PBE+D3(BJ) run on In₄Te₂SeS [P3m1, trigonal], +0.75% biaxial strain in the (0001) plane finished: lattice parameter a = 4.163 Å, cell length c = 16.73 Å, mass density = 5.459 g/cc, average nearest-neighbour interatomic distance = 2.723 Å, minimum first-shell distance around Se = 2.685 Å, distance from selenium to the furthest atom in its first coordination sphere = 2.685 Å
rSCAN run on TiSi₆C₇ [R3m, rhombohedral], -1.5% uniaxial strain along [0001] finished: electron effective mass m* = 0.91 m_0
r2SCAN run on kyanite (Al₂SiO₅) [P1̄, triclinic], -1.5% uniaxial strain along [001] finished: volume = 9.1 Å^3/atom [measured: unstrained Al2SiO5 (P-1): volume = 9.14 Å³/atom (diffraction)]
LDA run on WAsBr [P-6m2], at 1.5 GPa finished: theoretical energy band gap = 0.00 eV